DFT results

r2SCAN+U predicts that Fe1 Mg2 O4 (space group Cmmm) has a closest Fe–O contact distance of 1.86 Å and a closest Mg–O contact distance of 2.06 Å. r2SCAN meta-GGA gives PrP3O9·3H2O (space group P-6) a no of 1.570 and a refractive index nc (E ∥ c) of 1.620. r2SCAN and HSE06 gives Yb2Ge2O7 (space group Fd-3m) an electronic dielectric constant of 3.94, a lattice contribution to the static dielectric constant of 11.0, a n of 1.98, a birefringence magnitude of 0.000, a reflectivity below the band gap of 0.109 and an electronic polarizability of 14.0 Å³ per formula unit. When BaCu(SeO3)2 (C2/c) is measured, the volume is 16.47 Å³/atom (diffraction). r2SCAN meta-GGA predicts that BaCu(SeO3)2 (space group C2/c) has a volume of 16.6 Å3/atom. r2SCAN+rVV10 gives Cs1 Ho1 S2 (space group R-3m) (remark: without LO-TO splitting) a maximum zone-center phonon frequency (no LO-TO splitting) of 283 cm⁻¹. r2SCAN meta-GGA gives Ba1 Mg2 O7 Si2 (space group C2/c) a formation energy of -3.15 eV per atom. r2SCAN+SOC gives AgAuF6 (space group R-3) (remark: The undoped crystal's own electrons and holes change the coefficient by 10 μV/K or more up to 10¹⁸ per cm³ at 600 K and up to 10¹⁹ at 900 K, and the second set's often at heavier doping and lower temperature too. Those values hang on the gap, and on giving electrons and holes the same relaxation time. r2SCAN usually makes a gap too narrow. HSE06 gives these bands a gap of 1.39 eV) an undoped conductivity σ divided by scattering time τ at 600 K of 0.017 ×10¹⁸ per Ω m s and an undoped conductivity σ divided by scattering time τ at 900 K of 0.37 ×10¹⁸ per Ω m s. r2SCAN meta-GGA predicts that Ba5Nb4O15 (space group P-3m1) has an average vibrational frequency of the barium atoms of 105 cm⁻¹, an average vibrational frequency of the niobium atoms of 253 cm⁻¹ and an average vibrational frequency of the oxygen atoms of 392 cm⁻¹. r2SCAN meta-GGA predicts that F6 In1 K2 Na1 (space group Fm-3m) has a volume of 15.6 Å3/atom. r2SCAN+SOC gives C4 Ir1 Sc3 (space group C2/m) (remark: The undoped crystal's own electrons and holes change the coefficient by 10 μV/K or more up to 10²¹ per cm³ at 300 K, up to 10²¹ at 600 K and up to 10²¹ at 900 K, and the second set's often at heavier doping and lower temperature too. Those values hang on the overlap, and on giving electrons and holes the same relaxation time. r2SCAN can close a real gap) a thermoelectric power of the undoped crystal along its least conducting principal axis at 300 K of 37 uV/K, a thermoelectric power of the undoped crystal along its least conducting principal axis at 600 K of 35 uV/K and a thermoelectric power of the undoped crystal along its least conducting principal axis at 900 K of 35 uV/K. HSE06+SOC predicts that p-type carriers in ZrNiGe half-Heusler has a Seebeck coefficient S at T = 900 K and doping concentration 1e+18 cm⁻³ of 43 uV/K, a Seebeck coefficient S at T = 900 K and doping concentration 1e+19 cm⁻³ of 479 uV/K, a Seebeck coefficient S at T = 900 K and doping concentration 1e+20 cm⁻³ of 334 uV/K and a Seebeck coefficient S at T = 900 K and doping concentration 1e+21 cm⁻³ of 152 uV/K. r2SCAN+SOC predicts that n-type conduction in Ba2 N3 Ta1 (space group C2/c) has a Seebeck coefficient S at T = 900 K and doping concentration 1e+18 cm⁻³ of -664 uV/K, a Seebeck coefficient S at T = 900 K and doping concentration 1e+19 cm⁻³ of -466 uV/K, a Seebeck coefficient S at T = 900 K and doping concentration 1e+20 cm⁻³ of -272 uV/K and a Seebeck coefficient S at T = 900 K and doping concentration 1e+21 cm⁻³ of -118 uV/K. r2SCAN meta-GGA predicts that cubic pyrochlore calcium pyrotantalate has a F_vib including zero-point energy at 50 K of 63 meV atom⁻¹, a F_vib including zero-point energy at 100 K of 61 meV atom⁻¹, a F_vib including zero-point energy at 200 K of 51 meV atom⁻¹, a F_vib including zero-point energy at 298 K of 33 meV atom⁻¹, a F_vib including zero-point energy at 600 K of -59 meV atom⁻¹ and a F_vib including zero-point energy at 1000 K of -236 meV atom⁻¹. r2SCAN meta-GGA gives Cu1 K1 Se1 (space group P6₃/mmc) (at T = 300 K) a lattice component of thermal conductivity (κl) of 2.8 W/(m·K), a lattice thermal conductivity without isotope scattering of 2.9 W/(m·K), a polycrystalline lattice thermal conductivity (100 nm grain size) of 2.0 W/(m·K), a lattice thermal diffusivity αL of 1.7 mm²/s, a CV/V of 1.66 MJ/(m³ K) and a heat-capacity-weighted phonon–phonon linewidth in per cent of frequency of 2.6. r2SCAN+U and HSE06 predicts that stibivanite-2M (VSb₂O₅) has a wavenumber of the most intense infrared band of 518 cm⁻¹, an intensity of the strongest infrared line of 1286 km/mol, a total IR intensity of 6473 km/mol and a highest polar LO phonon frequency of 1024 cm⁻¹. r2SCAN+SOC predicts that holes in CaCuAsO4 (space group Imma) has a Seebeck coefficient S at T = 300 K and doping concentration 1e+18 cm⁻³ of 583 uV/K, a Seebeck coefficient S at T = 300 K and doping concentration 1e+19 cm⁻³ of 386 uV/K, a Seebeck coefficient S at T = 300 K and doping concentration 1e+20 cm⁻³ of 200 uV/K and a Seebeck coefficient S at T = 300 K and doping concentration 1e+21 cm⁻³ of 70 uV/K. r2SCAN meta-GGA predicts that KNaTiO3 (space group C2/c) (at 600 K) has a phonon frequency below which 50% of the heat is carried of 79 cm⁻¹ and a phonon frequency below which 90% of the heat is carried of 503 cm⁻¹. r2SCAN+SOC gives p-type carriers in Al2 Cs2 O9 P2 (space group P-1) (remark: The holes are so heavy that they may hop rather than move in bands, which the calculation assumes) a Seebeck coefficient S at T = 300 K and doping concentration 1e+18 cm⁻³ of 754 uV/K, a Seebeck coefficient S at T = 300 K and doping concentration 1e+19 cm⁻³ of 556 uV/K, a Seebeck coefficient S at T = 300 K and doping concentration 1e+20 cm⁻³ of 358 uV/K and a Seebeck coefficient S at T = 300 K and doping concentration 1e+21 cm⁻³ of 166 uV/K. r2SCAN+U gives Rb2LiTiF6 (space group Immm) (remark: has imaginary modes; without LO-TO splitting) a maximum zone-center phonon frequency (no LO-TO splitting) of 506 cm⁻¹. r2SCAN+rVV10 predicts that Al2 As1 Bi1 (space group I-42d) has a linear strain along a (%) per 1% increase in volume of 0.34 and a % change in c per 1% change in cell volume of 0.33. r2SCAN+SOC predicts that p-type carriers in O3 Pb1 Rb2 (space group Cmc2₁) (remark: The holes are so heavy that they may hop rather than move in bands, which the calculation assumes) has a Seebeck coefficient S at T = 900 K and doping concentration 1e+18 cm⁻³ of 872 uV/K, a Seebeck coefficient S at T = 900 K and doping concentration 1e+19 cm⁻³ of 674 uV/K, a Seebeck coefficient S at T = 900 K and doping concentration 1e+20 cm⁻³ of 475 uV/K and a Seebeck coefficient S at T = 900 K and doping concentration 1e+21 cm⁻³ of 276 uV/K. r2SCAN meta-GGA gives Bi1 Ir1 O8 Y2 (space group Cmmm) (at T = 300 K) a lattice component of thermal conductivity (κl) of 14 W/(m·K), a lattice thermal conductivity without isotope scattering of 14 W/(m·K), a polycrystalline lattice thermal conductivity (100 nm grain size) of 8.3 W/(m·K), a lattice thermal diffusivity αL of 5.8 mm²/s, a CV/V of 2.39 MJ/(m³ K) and a heat-capacity-weighted phonon–phonon linewidth in per cent of frequency of 1.4. r2SCAN+SOC gives p-type carriers in Nb1 Rh2 Sb2 Y1 (space group Pmn2₁) (remark: The undoped crystal's own electrons and holes change the coefficient by 10 μV/K or more up to 10¹⁸ per cm³ at 600 K and up to 10¹⁹ at 900 K, and the second set's often at heavier doping and lower temperature too. Those values hang on the gap, and on giving electrons and holes the same relaxation time. HSE06 gives these bands a gap of 1.07 eV) a Seebeck coefficient S at T = 600 K and doping concentration 1e+18 cm⁻³ of 590 uV/K, a Seebeck coefficient S at T = 600 K and doping concentration 1e+19 cm⁻³ of 408 uV/K, a Seebeck coefficient S at T = 600 K and doping concentration 1e+20 cm⁻³ of 219 uV/K and a Seebeck coefficient S at T = 600 K and doping concentration 1e+21 cm⁻³ of 106 uV/K. r2SCAN+SOC predicts that Ge1 Pd1 S3 (space group C2/m) (remark: The undoped crystal's own electrons and holes change the coefficient by 10 μV/K or more up to 10¹⁸ per cm³ at 900 K, and the second set's often at heavier doping and lower temperature too. Those values hang on the gap, and on giving electrons and holes the same relaxation time. r2SCAN usually makes a gap too narrow. HSE06 gives these bands a gap of 2.22 eV) has an undoped conductivity σ divided by scattering time τ at 900 K of 0.0027 ×10¹⁸ per Ω m s.